Simulation summary

stannite-type Cu₂ZnGeTe₄, -1.5% uniaxial deformation along [001]
functional: r2SCAN
volume per atom: 27.1 Å³/atom

NbVN₂ (Pmma)
functional: MACE-MPA-0 (machine-learned potential)
volume per atom: 9.8 Å³/atom

GdFe₄B (P6/mmm)
functional: PBE+U
volume per atom: 13.2 Å³/atom

WMoSb2 (P-6m2), +0.8% biaxial strain in the (10-10) plane
functional: PBE
volume per atom: 20.2 Å³/atom

PdAuSn₈ (C222)
functional: LAK
volume per atom: 27.1 Å³/atom

Co₂NiIn (I4/mmm)
functional: PBE
volume per atom: 13.2 Å³/atom

In₃Br₂I (P6̄m2)
functional: SevenNet-0 (machine-learned potential)
volume per atom: 39.4 Å³/atom

LiNbBr₆ (R3̄)
functional: PBE
volume per atom: 29.3 Å³/atom

Gd₃CeO₄ (Amm2), under 10 GPa
functional: PBE
volume per atom: 18.2 Å³/atom

NiPd (P-3m1), -1% uniaxial strain along [11-20]
functional: CHGNet 0.3.0 (machine-learned potential)
volume per atom: 13.3 Å³/atom

CuPt-ordered In₀.₅Ga₀.₅Sb (R3m), +2.4% biaxial strain parallel to (0001)
functional: PET-OMat-S (machine-learned potential)
volume per atom: 34.5 Å³/atom

InAg₃O₂ (Cmme)
functional: r2SCAN
volume per atom: 18.5 Å³/atom

ordered As₀.₅Sb₁.₅Ga₀.₅Al₀.₅ (Imm2)
functional: PW91
volume per atom: 31.3 Å³/atom

ErNi₂B₂C (I4/mmm)
functional: MACE-MPA-0 (machine-learned potential)
volume per atom: 10.7 Å³/atom

Cr7SbO12 (Cm)
functional: PBE+U
volume per atom: 10.7 Å³/atom

TaNbCrN₃ (Imm2)
functional: SevenNet-0 (machine-learned potential)
volume per atom: 10.3 Å³/atom

Th2CeO6 (Immm), -0.8% uniaxial strain along [001]
functional: MACE-MPA-0 (machine-learned potential)
volume per atom: 14.3 Å³/atom

SnGeSi2O8 (P2/m), +1.5% biaxial strain in the (001) plane
functional: PBEsol
volume per atom: 9.4 Å³/atom

matlockite-type CaHBr, +2% biaxial strain parallel to (001)
functional: PBE+D3
volume per atom: 19.8 Å³/atom
experimental value: unstrained CaHBr (P4/nmm): volume 19.62 Å³/atom (diffraction)

CuAlAsCl (R3m)
functional: PBEsol
volume per atom: 21.3 Å³/atom

ordered Hf₀.₅Ti₀.₅N (P4/mmm), +2% biaxial strain parallel to (001)
functional: LAK
volume per atom: 11.2 Å³/atom

InB2N2Sb (P3m1)
functional: r²SCAN+D3(BJ)
volume per atom: 12.0 Å³/atom

quartz (SiO₂) (P3₂21)
functional: Vashishta (force field)
volume per atom: 12.6 Å³/atom
experimental value: volume 12.56 Å³/atom (diffraction)

ZrO₂ (Pbcn)
functional: rigid-ion Morse (force field)
volume per atom: 12.6 Å³/atom
experimental value: ZrO2 (P21/c): volume 11.74 Å³/atom (diffraction)

2H-AlN, +0.8% uniaxial deformation along [112̄0]
functional: PET-OMAD-S (machine-learned potential)
volume per atom: 10.5 Å³/atom
experimental value: unstrained AlN (P63mc): volume 10.43 Å³/atom (diffraction)

SrScCuS₃ (Cmcm)
functional: PBEsol
volume per atom: 19.4 Å³/atom

LuS (P6₃/mmc)
functional: r2SCAN
volume per atom: 19.6 Å³/atom
experimental value: LuS (Fm-3m): volume 19.12 Å³/atom (diffraction)

Mg₂ZnO₃ (P3̄m1), +1% biaxial strain parallel to (0001)
functional: PET-OMAD-S (machine-learned potential)
volume per atom: 11.3 Å³/atom

RbMnBr₃ (P6₃/mmc), collinear AFM, moments changing sign from one (0001) plane to the next
functional: PBE
volume per atom: 32.6 Å³/atom
experimental value: RbMnBr3 (P63/mmc): volume 31.43 Å³/atom (diffraction)

CoSe (P6₃/mmc)
functional: LAK
volume per atom: 15.4 Å³/atom
experimental value: volume 15.12 Å³/atom (diffraction)

ordered Zr₀.₅Ti₀.₅O₂ (Cm), +3% biaxial strain parallel to (001)
functional: PBEsol
volume per atom: 13.6 Å³/atom

In2CuO4 (I4/mmm)
functional: PBEsol
volume per atom: 11.5 Å³/atom
experimental value: volume 13.51 Å³/atom (diffraction)